* GaAlN$_2$ (space group R3m): rSCAN volume per atom 11 Å³ per atom
* 8H-ZnS (space group P63mc), -0.75% uniaxial strain along [0001]: PBE volume per atom 20 Å³ per atom [observed: unstrained ZnS (8-layer polytype, P63mc): volume 19.71 Å³/atom (diffraction)]